{"compound": "AuMo2", "space_group": "I4/mmm, #139", "system": "under 10 GPa pressure", "method": "r²SCAN", "volume [Å^3/atom]": 15.5}
{"compound": "LiBGeO4", "space_group": "I-4, #82", "system": "+1% equibiaxial strain in (110), other strain components zero", "method": "GGA-PBEsol", "calculated E_g (direct) [eV]": 4.940}
{"compound": "Sn3CdS4", "space_group": "Pm-3m", "method": "PET-OMat-S (machine-learned potential)", "volume [Å^3/atom]": 24.0}
{"compound": "Ag5Zr", "space_group": "P4/mmm, #123", "method": "GGA-PBEsol", "calculated energy gap [eV]": 0.00}
{"compound": "Fe6Mn5Si", "space_group": "Immm, #71", "method": "GGA-PBEsol", "E_f [eV per atom]": -0.06}
{"compound": "C2H6Zn", "space_group": "P21/c, #14", "method": "r²SCAN+D3(BJ)", "volume [Å^3/atom]": 9.2, "experimental value": "volume 10.61 Å³/atom (150 K, diffraction)"}
{"compound": "CsCl-type USb", "method": "MS0", "volume [Å^3/atom]": 24.5, "experimental value": "USb (Fm-3m): volume 29.45 Å³/atom (diffraction)"}
{"compound": "Ba2Ag4Sn3Bi", "space_group": "P-4m2", "method": "GAM", "volume [Å^3/atom]": 30.5}